Calculated properties

Formula	Space group	Case	Method	Remark	Result	expt.
TiSiO4	F-43m	-	rigid-ion Morse (force field)	-	lowest zone-center optical phonon frequency (negative if imaginary) 80.55 cm-1	-
GeMo₃C₃Sn	P3m1, No. 156	P = 20 GPa	PET-OMat-S (machine-learned potential)	-	volume per atom 13.9 Å^3/atom	-
InGaAl2S6	P-3m1	-	PBEsol	-	formation energy from the elements -0.72 eV atom⁻¹	-
ZrSnSSe₃	P3m1, No. 156	+2.4% biaxial strain parallel to (0001)	r2SCAN+rVV10	-	electron band mass 0.45 m_e	-
Zr₄WSi₅	R3̄m, No. 166	P = 2 GPa	r2SCAN	-	a 3.753 Å; c 45.55 Å; theoretical density 6.181 g cm⁻³; mean nearest-neighbour distance 2.629 Å; smallest first-neighbour distance of silicon 2.502 Å; maximum first-shell bond length around silicon 2.688 Å	-
rock-salt HfC	Fm3̄m, No. 225	-	r2SCAN	-	near-Fermi-level density of states (DOS, window half-width ≈ 0.2 eV) 0.121 states/eV per atom; G_Hill 195.3 GPa; Young's modulus (Voigt–Reuss–Hill average) 463.2 GPa; stiffness matrix element C11 521.2 GPa; stiffness matrix element C12 107.9 GPa; stiffness matrix element C44 188.2 GPa	shear modulus = 182 GPa (NaCl type, 298 K, sample density 11.94 g/cm3, not fully dense), Young's modulus = 464 GPa, C11 = 500 GPa (B1 NaCl, 298 K), C12 = 114 GPa (B1 NaCl, 298 K), C44 = 180 GPa (B1 NaCl, 298 K)
Cs₂Rb₂NCl	Pm, No. 6	-	WC	doubtful: it includes the strain energy of another functional's geometry	formation energy from the elements -0.32 eV atom⁻¹	-
Ga₂TeSe	P4/mbm, No. 127	-	PET-MAD-S 1.6 (machine-learned potential)	-	volume per atom 26.6 Å^3/atom	-
Mg₂Cd₂Zn₃O₇	R3m, No. 160	-	RPBE	-	volume per atom 14.0 Å^3/atom	-
WTi3N4	P-3m1	-	PET-OMAD-S (machine-learned potential)	-	formation energy from the elements -1.38 eV atom⁻¹	-
Bi2Te3	R-3m	+0.5% biaxial strain in the (0001) plane	PBE+D3	-	volume per atom 35.0 Å^3/atom	unstrained Bi2Te3 (R-3m): volume = 33.95 Å³/atom (diffraction)
spinel CuCr₂S₄	-	initial space group I41/amd	PBE	-	volume per atom 17.1 Å^3/atom	volume = 16.86 Å³/atom (diffraction)
Zr2GeSiO8	I-4	+1.6% uniaxial strain along [100], other dimensions held	PET-OMat-S (machine-learned potential)	-	strain-induced change in total energy 3.115 meV atom⁻¹; tension-positive uniaxial stress 5.968 GPa	-
Mg₅ZnO₆	Cmmm, No. 65	-	HSE06@PBE	-	calculated lowest direct bandgap 5.613 eV	-
Cu2TlSe2	I4/mmm	-	PBEsol	-	ρ_0 × λ (∥ c) 46.78 10⁻¹⁶ Ω m²	-
ZrS₂	Pca2₁, No. 29	-1.5% [100] uniaxial strain	PBEsol	-	lowest zone-center optical phonon frequency (negative if imaginary) 87.75 cm-1	-
InGaAl₂O₆	R3, No. 146	-	PBEsol	-	hole effective mass m_h* harmonically averaged over directions 1.808 m_e	-
Nb₃WC₂	Cm, No. 8	+0.5% [001] uniaxial strain	PET-OMat-S (machine-learned potential)	-	volume per atom 13.9 Å^3/atom	-
AlCu₂InO₄	P3̄m1, No. 164	-1.6% biaxial strain parallel to (0001)	PBEsol	-	volume per atom 11.5 Å^3/atom	-
InGaPSb	Pm, No. 6	-	PBEsol+D3	-	volume per atom 26.9 Å^3/atom	-
Y₃Sc₂InN₆	Cm, No. 8	-	SevenNet-l3i5 (machine-learned potential)	-	formation energy from the elements -1.43 eV atom⁻¹	-
hexagonal ZnS	-	-	HSE06@PBE	-	calculated energy band gap 3.21 eV	band gap = 3.91 eV (2H, 2 K, gap at Gamma)
HfTi₂GeO₈	Imm2, No. 44	-	PBE	-	volume per atom 11.0 Å^3/atom	-
Cd2SSe	P63mc	on the lattice of Hg2SSe	PBEsol0	-	calculated energy band gap 1.97 eV	-